DFT results

Compound	Symmetry	Case	Method	Remark	Result	measured
Y3InN2	#194	(10-10) facet	DFT-r2SCAN	on (10−10), next to In and Y	dissociative chemisorption energy of H2 with fragments on neighbouring sites at the r²SCAN level -0.90 eV	-
Bi4Se3S3	Pmc21	(010) surface	r2SCAN+rVV10	-	surface energy per unit area 0.47 J/m²	-
RhPt2Bi4	C2/m	(20-1) surface	the study of adsorption in HSE06 (starting from r2SCAN's structures)	-	ΔE_H* (HSE06) -0.02 eV; ΔE_S* (HSE06) 0.11 eV; HSE06 adsorption energy difference ΔE_H* − ΔE_S* -0.13 eV	-
ζ-Fe2N-type tungsten hemicarbide	-	O_{i} center	DFT-r2SCAN	-	interstitial oxygen binding energy 0.27 eV; partial atomic volume of a single added O atom 7.9 Å^3; change in the cell's net magnetic moment due to a single oxygen interstitial 0.00 Bohr magnetons	-
pyrochlore Lu2Ru2O7	-	Be_{i} center	DFT-r2SCAN	-	partial atomic volume of a single added Be atom 9.7 Å^3; change in the cell's net magnetic moment due to a single beryllium interstitial 0.20 Bohr magnetons	-
W23Rh48Al	#6	spin-paired calculation	DFT-r2SCAN	-	formation energy -0.28 eV per atom	-
Bi2OS2	#129	-	DFT-HSE06	-	calculated smallest direct gap 1.28 eV; bandgap calculated with spin–orbit coupling (SOC) 0.66 eV	band gap 0.99 eV (tetragonal layered, CeOBiS2 type, powder, diffuse reflectance)
ordered Ba0.5Ca0.5Te2	#97	-	DFT-HSE06	-	calculated smallest direct gap 1.93 eV	-
TiNb4In	#38	-	DFT-r2SCAN	-	formation energy -0.07 eV per atom	-
Ti13Co8Al9	R3m	-	DFT-r2SCAN	-	calculated VBM–CBM gap 0.00 eV	-
SrPbLa8Si6O26	P3	-	DFT-r2SCAN	-	net spin moment 0.00 μB/atom	-
NaSi2N3	#36	-	DFT-HSE06	-	calculated smallest direct gap 5.86 eV	-
hexagonal disodium carbonate	-	(10-11) facet	r2SCAN+rVV10	about 1.2 eV less on a face of like energy; the crystal distorts in a learned potential	electron affinity (semilocal DFT) 0.63 eV; semilocal IP 4.59 eV	-
In4SnTe7	#31	-	r2SCAN+rVV10	-	net spin moment 0.00 μB/atom	-
LaNi4In6	#121	-	DFT-r2SCAN	-	calculated density 8.20 g/cc; energy relative to the most stable decomposition products 2 meV per atom; cohesive energy per atom 3.70 eV per atom; Fermi-level density of states 0.32 per eV per atom	-
Cu2ZnGeTe3S	#1	-	DFT-HSE06	-	calculated smallest direct gap 0.94 eV; bandgap calculated with spin–orbit coupling (SOC) 0.59 eV	-
LiPt7	#225	compare: mixture	DFT-PBEsol	-	PBEsol band gap 0.00 eV	-
Ba2Pd9Sb3	#15	Fe_{i} center	DFT-r2SCAN	with the framework broken	interstitial iron binding energy -1.21 eV	-
DyCuSi	#194	(10-12) facet	RPBE	on (10−12), N next to Cu and Dy, H to Dy and Si	final-state energy E_FS for NH3 dissociation (adjacent fragments, RPBE) -0.63 eV	-
Ta6MoFe	#139	-	DFT-r2SCAN	-	calculated density 15.29 g/cc; energy relative to the most stable decomposition products 37 meV per atom; cohesive energy per atom 7.31 eV per atom; Fermi-level density of states 0.68 per eV per atom	-
AlZr4N3	#194	F_{i} center	DFT-r2SCAN	-	interstitial fluorine binding energy 3.46 eV; partial atomic volume of a single added F atom 3.6 Å^3; change in the cell's net magnetic moment due to a single fluorine interstitial 0.00 Bohr magnetons	-
Ti3Cu4	#139	-	DFT-r2SCAN	-	average volume per atom 13.7 Å3/atom	volume 13.86 Å³/atom (diffraction)
TbBiTe3	#160	element: Te, face: (0 0 1)	r2SCAN+D4	-	formation energy of a surface Te vacancy 1.97 eV	-
CsGaS3	#14	-	r2SCAN+rVV10	-	calculated density 3.51 g/cc; energy relative to the most stable decomposition products 13 meV per atom; cohesive energy per atom 3.60 eV per atom	-